First-principles data

Q: What does r2SCAN+D3 give for dhcp La?
A: The bulk modulus B_0 is 23 GPa.
Experimentally, it has a bulk modulus of 24.3 GPa (dhcp).

Task: estimate the rVV10 result for villiaumite (NaF).
Answer: bulk modulus B_0 52 GPa
Measurements on NaF (Fm-3m) find a bulk modulus of 48.5 GPa (single crystal, 300 K, from measured single-crystal elastic constants).

Q: What does AM05 give for BiCuOSe [P4/nmm]?
A: The bulk modulus B_0 is 84 GPa.
Experimentally, it has a bulk modulus of 83 GPa (powder, synchrotron XRD in diamond anvil cell).

Q: What does r2SCAN+D4 give for AlB2-type MgB2?
A: The bulk modulus B_0 is 156 GPa.
When MgB2 (P6/mmm) is measured, the bulk modulus is 143.9 GPa (ceramic, resonant ultrasound spectroscopy).

Q: What does revPBE give for wolframite-type InTaO4?
A: The bulk modulus B_0 is 159 GPa.
Measurements on InTaO4 (P2/c) find a bulk modulus of 179 GPa (powder, X-ray diffraction under pressure).

Task: estimate the vdW-DF-cx result for alpha-spodumene (LiAlSi2O6).
Answer: bulk modulus B_0 139 GPa
When LiAlSi2O6 (C2/c) is measured, the bulk modulus is 138.3 GPa (low-pressure clinopyroxene C2/c, single crystal, single-crystal X-ray diffraction compression).

Q: What does r2SCAN, Reuss's bound, as under hydrostatic pressure give for brucite Mg(OH)2 [P-3m1, #164]?
A: The bulk modulus B_0 is 46 GPa.
When Mg(OH)2 (P-3m1) is measured, the bulk modulus is 42 GPa (quasi-hydrostatic compression).

Q: What does RPBE give for rock-salt TiC [Fm-3m, #225]?
A: The bulk modulus B_0 is 239 GPa.
As measured, it has a bulk modulus of 247 GPa (initial value from lattice parameter compression, shock-based marker pressure scale, high-pressure X-ray diffraction).

Q: What does PET-OMat, Reuss's bound at 300 K, on a structure that the potential relaxed and DFT didn't give for smithsonite (ZnCO3) [R-3c, #167]?
A: The bulk modulus B_0 is 96 GPa.
In experiments on ZnCO3 (R-3c), the bulk modulus is 124 GPa.

Q: What does r2SCAN give for rock-salt LiF?
A: The bulk modulus B_0 is 84 GPa.
As measured, it has a bulk modulus of 66.5 GPa (powder, equation-of-state fit, energy-dispersive X-ray diffraction).

Task: estimate the r2SCAN result for SrIn2As2 [P6_3/mmc, #194].
Answer: bulk modulus B_0 52 GPa

Q: What does r2SCAN0 give for rock-salt RbBr [Fm-3m, #225]?
A: The bulk modulus B_0 is 14 GPa.
When it is measured, the bulk modulus is 13 GPa (NaCl structure, 298 K, adiabatic).

Task: estimate the vdW-DF3-opt2 result for alunite (KAl3(SO4)2(OH)6).
Answer: bulk modulus B_0 68 GPa

Task: estimate the LDA result for stibnite-type Bi2S3.
Answer: bulk modulus B_0 46 GPa
In the lab, it shows a bulk modulus of 36.6 GPa.

Task: estimate the optB88-vdW result for hexagonal WC [P-6m2, #187].
Answer: bulk modulus B_0 383 GPa
In experiments on it, the bulk modulus is 383 GPa (ceramic, hot-pressed, 2.8 wt% W2C, about 1% porosity).

Q: What does PBE give for YbAs [Fm-3m, #225]?
A: The bulk modulus B_0 is 58 GPa.
Measurements on it find a bulk modulus of 85 GPa (295 K, synchrotron powder X-ray diffraction under pressure).